DFT results

CoRhSr$_{2}$Si$_{2}$ [P-4m2, No. 115], neutral cobalt on the silicon site, 24 atoms per supercell
functional: vdW-DF
density of states within about 0.4 eV of the Fermi level: 0.718 states/eV per atom
spin polarisation near the Fermi level: -17.07 %
largest spin moment on one atom: 1.680 μB

ZnHg$_{4}$S$_{5}$ [I-4m2, No. 119], (1 0 0)-oriented surface, film thickness 4.1 Å
functional: DFT (LDA)
electron affinity: 4.09 eV

Co [P6/mmm, No. 191], (0001)-oriented surface, film thickness 11.2 Å
functional: DFT-PBEsol
work function: 4.91 eV
observed: Co (hcp, P63/mmc): work function = 5.1 eV ((0001) face, 300 K, photoemission)

LuIn8As9 [Cm], pair arrangement: intermediate
functional: r²SCAN+SOC
remark: doubtful: it includes the strain energy of another functional's geometry
interaction energy of the pair (negative for attraction): -0.022 eV

W$_{4}$Ti$_{3}$, film, in (0001) orientation,, approx. thickness: 13 Å, orientation: {111} (parent cubic basis), substitution: Ta for outermost W
functional: DFT-HSE06
work function: 3.67 eV

Co$_{2}$YLa [Amm2, No. 38], (0 1 0)-oriented surface, film thickness 8.0 Å
functional: PET-OMat-S (machine-learned potential)
surface energy: 0.94 J/m2

TaAu5 [C2/m], (110) surface, 11.1 Å film
functional: optPBE-vdW
work function: 5.17 eV

WV$_{6}$Ge [Amm2, No. 38], neutral vanadium-site vacancy (site 1 of 4), 32 atoms per supercell
functional: BEEF-vdW
density of states within about 0.4 eV of the Fermi level: 1.020 states/eV per atom

InRh$_{3}$Mg$_{2}$ [P4/mmm, No. 123], aluminum substituting for indium, 1 in every 4 substituted
functional: DFT-PBEsol
substitution energy: -1.11 eV

Cu$_{3}$YP$_{2}$ [P-3m1, No. 164], (11-20)-oriented surface, film thickness 7.9 Å
functional: DFT-r2SCAN
surface energy: 1.00 J/m2

FrAt [Pm-3m, No. 221]
functional: DFT-PBEsol
formation energy: -1.45 eV/atom

Ta$_{2}$Hf$_{3}$S$_{3}$Se$_{7}$ [P3m1, No. 156], neutral tantalum-site vacancy (site 2 of 2), 45 atoms per supercell
functional: rVV10
density of states within about 0.4 eV of the Fermi level: 0.281 states/eV per atom